Formula & Symmetry & Case & Method & Result & experiment \\
\hline
ZnIn4As4S & R3m, no. 160 & - & HSE06 & density 5.279 g/cm³; mean distance to the nearest neighbour 2.554 Å; lattice constant a 4.252 Å; lattice constant c 51.62 Å; mean distance from the In site to its 4 nearest neighbours 2.614 Å & - \\
Ba2Ca2Hg4BiSb3 & Cm, no. 8 & - & PBEsol & density 8.061 g/cm³; mean distance to the nearest neighbour 3.095 Å; lattice constant a 17.99 Å; lattice constant b 4.794 Å; lattice constant c 9.473 Å; β of the conventional cell 119.2 ° & - \\
NbZnI4 & C2/m, no. 12 & - & r2SCAN+D3(BJ) & density 5.841 g/cm³; mean distance to the nearest neighbour 2.825 Å; lattice constant a 14.87 Å; lattice constant b 3.843 Å; lattice constant c 7.387 Å; β of the conventional cell 116.3 ° & - \\
PbGe3Te4 & Cm, no. 8 & - & HSE06 & density 6.568 g/cm³; mean distance to the nearest neighbour 2.853 Å & - \\
Mg4CdHgS6 & P2/m & - & HSE06 & density 4.476 g/cm³; mean distance to the nearest neighbour 2.628 Å; lattice constant a 6.488 Å; lattice constant b 3.748 Å; lattice constant c 9.195 Å; β of the conventional cell 90.09 ° & - \\
PdAgSn & P4/nmm, no. 129 & - & PBEsol & density 10.11 g/cm³; mean distance to the nearest neighbour 2.716 Å; lattice constant a 3.940 Å; lattice constant c 7.045 Å; mean distance from the Ag site to its 12 nearest neighbours 2.889 Å & - \\
Si8H19AlCl2N2 & P21, no. 4 & - & HSE06+D3 & density 1.272 g/cm³; mean distance to the nearest neighbour 1.558 Å; lattice constant a 8.661 Å; lattice constant b 10.75 Å; lattice constant c 11.00 Å; β of the conventional cell 109.5 ° & - \\
C20H28Cl2O4 & P21/c & - & rVV10 & density 1.380 g/cm³; mean distance to the nearest neighbour 1.196 Å; lattice constant b 13.79 Å; lattice constant c 11.21 Å; β of the conventional cell 112.0 °; mean distance from the Cl site to its first shell of neighbours 1.751 Å & - \\
Co3Ir & P3m1 & - & PBEsol & density 13.21 g/cm³; mean distance to the nearest neighbour 2.470 Å; lattice constant a 2.584 Å; lattice constant c 24.08 Å; mean distance from the Co site to its 12 nearest neighbours 2.530 Å & - \\
C16H4F6P2O2 & P-1, no. 2 & - & r2SCAN+D3(BJ) & density 1.897 g/cm³; mean distance to the nearest neighbour 1.305 Å; lattice constant b 6.095 Å; lattice constant c 15.75 Å; mean distance from the O site to its 2 nearest neighbours 1.359 Å & - \\
Sc3RhCu2Ge3 & Amm2, no. 38 & - & r²SCAN & density 6.598 g/cm³; mean distance to the nearest neighbour 2.605 Å; lattice constant a 3.932 Å; lattice constant b 11.41 Å; lattice constant c 6.536 Å; mean distance from the Cu site to its 12 nearest neighbours 2.838 Å & - \\
CuSe & I4/m, no. 87 & - & r²SCAN & density 5.720 g/cm³; mean distance to the nearest neighbour 2.350 Å; lattice constant a 8.216 Å; lattice constant c 4.903 Å; mean distance from the Cu site to its 4 nearest neighbours 2.431 Å & CuSe (klockmannite (α), P63/mmc): density 5.99 g/cm³ \\
PdGeSi & P4/nmm, no. 129 & - & r²SCAN & density 6.844 g/cm³; mean distance to the nearest neighbour 2.521 Å; lattice constant a 4.245 Å; lattice constant c 5.578 Å; mean distance from the Ge site to its 4 nearest neighbours 2.603 Å & - \\
Cs2AuRhF6 & Fm-3m & - & HSE06 & density 6.223 g/cm³; mean distance to the nearest neighbour 2.284 Å; lattice constant a 8.985 Å; mean distance from the Au site to its 6 nearest neighbours 2.497 Å & - \\
KHf3O2 & Immm, no. 71 & - & r²SCAN & density 9.539 g/cm³; mean distance to the nearest neighbour 2.173 Å; lattice constant a 7.389 Å; lattice constant b 7.408 Å; lattice constant c 7.716 Å; mean distance from the K site to its 3 nearest neighbours 2.564 Å & - \\
Ba2SrRuO6 & Fm-3m, no. 225 & - & r²SCAN & density 5.930 g/cm³; mean distance to the nearest neighbour 2.181 Å; lattice constant a 8.557 Å; mean distance from the Ru site to its 6 nearest neighbours 1.911 Å & - \\
PdAu4Ag & F-43m & - & r²SCAN & density 14.97 g/cm³; mean distance to the nearest neighbour 2.854 Å; lattice constant a 7.633 Å; mean distance from the Au site to its 6 nearest neighbours 2.699 Å & - \\
TiAl7 & Fm-3m, no. 225 & -1% biaxial strain parallel to (001) & r²SCAN & density 3.124 g/cm³; mean distance to the nearest neighbour 2.793 Å; shortest distance from Al to its first shell of neighbours 2.793 Å; longest distance from Al to its first shell of neighbours 2.823 Å; strain normal to the (001) plane 1.108 % & - \\
La2NTeF & C2/m, no. 12 & - & r²SCAN & density 6.195 g/cm³; mean distance to the nearest neighbour 2.577 Å; lattice constant a 13.46 Å; lattice constant b 4.132 Å; lattice constant c 9.976 Å; β of the conventional cell 122.1 ° & - \\
Ta2P & I4/mcm, no. 140 & - & r²SCAN & density 14.09 g/cm³; mean distance to the nearest neighbour 2.577 Å; lattice constant a 5.975 Å; lattice constant c 5.190 Å; mean distance from the P site to its 10 nearest neighbours 2.581 Å & - \\
rock-salt ZnO & Fm-3m, no. 225 & - & PBEsol & density 6.963 g/cm³; mean distance to the nearest neighbour 2.133 Å; lattice constant a 4.266 Å; mean distance from the Zn site to its 6 nearest neighbours 2.133 Å & density 6.91 g/cm³ (rock salt), a = 4.28 Å (powder, energy-dispersive synchrotron X-ray diffraction) \\
ScAlSi2 & P-3m1 & - & PBEsol & density 3.055 g/cm³; mean distance to the nearest neighbour 2.516 Å; lattice constant a 4.060 Å; lattice constant c 9.755 Å; mean distance from the Sc site to its 12 nearest neighbours 2.962 Å & - \\
LaAu2ZnPb & P4/nmm, no. 129 & - & r²SCAN & density 11.26 g/cm³; mean distance to the nearest neighbour 2.801 Å; lattice constant a 4.913 Å; lattice constant c 9.837 Å; mean distance from the Pb site to its 5 nearest neighbours 2.881 Å & - \\
Sc2Y2GaP5 & R-3m, no. 166 & - & r²SCAN & density 4.066 g/cm³; mean distance to the nearest neighbour 2.693 Å; lattice constant a 3.845 Å; lattice constant c 47.12 Å; mean distance from the P site to its 6 nearest neighbours 2.721 Å & - \\